First-principles data

compound; symmetry; case; method; remark; result; lab value
antifluorite Li2Te; Fm-3m; uniaxial [001] strain of -4.5%, laterally clamped; PBEsol; without LO-TO splitting; ω_max(Γ) 344 1/cm; -
Ta3Mo3N4; P4mm; -; SevenNet-0 (machine-learned potential); without LO-TO splitting; ω_max(Γ) 557 1/cm; -
InI3; -; isolated sheet; PBE; -; formation enthalpy -0.64 eV per atom; -
CoAl3; R-3m; -; PBEsol; -; "electronic density of states near the Fermi level (within about 0.2 eV) 0.507 states/eV per atom; mean Fermi speed 5.141 10⁵ m/s; near-E_F spin polarization -21.02 %; largest atomic spin magnetic moment 0.598 μ_B"; -
Nb; Im-3m; -; PBEsol; -; V/N 17.4 A^3/atom; volume 17.98 Å³/atom (diffraction)
perovskite RbMnF3; Pm-3m; -; PBE; -; largest atomic spin magnetic moment 4.409 μ_B; -
KZnLaH6; P3m1; +3% shear strain between [0001] and [1-100]; PBE0@PBE; -; calculated band gap 3.53 eV; -
In6Se5S; -; sheet, -1% biaxial strain in its plane; PBE0@PBE; doubtful; electron affinity (EA) 3.73 eV; -
CuPt-ordered InGaSb2; R3m; -1% (0001) biaxial strain; PET-OMat-S (machine-learned potential); -; min. optical phonon freq. at Γ (imag. as negative) 31.83 1/cm; -
SnGe3S4; Pm; -; LDA; doubtful; average electron effective mass 0.24 m_e; -
Ti2Se3Te; P-3m1; on the lattice of Hf2Se3Te; PBE+D3(BJ); -; "mean distance to the closest neighbouring atom 2.650 angstrom; Ti-site bond length averaged over the 6 nearest neighbours 2.651 angstrom"; -
CuGaOTe; P3m1; -; PBE; -; min. optical phonon freq. at Γ (imag. as negative) -63.99 1/cm; -